Calculated properties

Ni3PtSiGe3 [Pm]
functional: SevenNet-0 (machine-learned potential)
bulk modulus: 139 GPa

WVO5 [I4mm]
functional: DFT (PBE)
remark: doubtful
largest spin moment on one atom: 0.172 μB

AgRbO [I4/mmm]
functional: SevenNet-0 (machine-learned potential)
volume: 25.9 Å³ per atom
lab value: volume 23.74 Å³/atom (diffraction)

Al3GaSc2N6 [Cm], -0.5% uniaxial strain along [100]
functional: DFT (PBEsol)
lattice constant a: 13.14 Å
lattice constant b: 2.999 Å
lattice constant c: 5.955 Å
density: 4.723 g/cm³
mean distance to the nearest neighbour: 2.057 Å
shortest distance from Sc to its first shell of neighbours: 2.120 Å

CrVO3 [R3c], -0.5% biaxial strain in the (0001) plane
functional: DFT (PBEsol)
lattice constant a: 4.794 Å
lattice constant c: 14.01 Å
density: 5.393 g/cm³
mean distance to the nearest neighbour: 1.934 Å
shortest distance from V to its first shell of neighbours: 1.932 Å
longest distance from V to its first shell of neighbours: 2.004 Å

ordered CdSe0.5Te0.5 [P3m1]
functional: HSE06@PBE
calculated smallest direct gap: 0.813 eV

GeSi5C5Sn [P3m1]
functional: DFT (PBEsol)
formation energy: 0.20 eV per atom

titanium orthosilicate [C2], +3% uniaxial strain along [001]
functional: revPBE
calculated band gap: 3.53 eV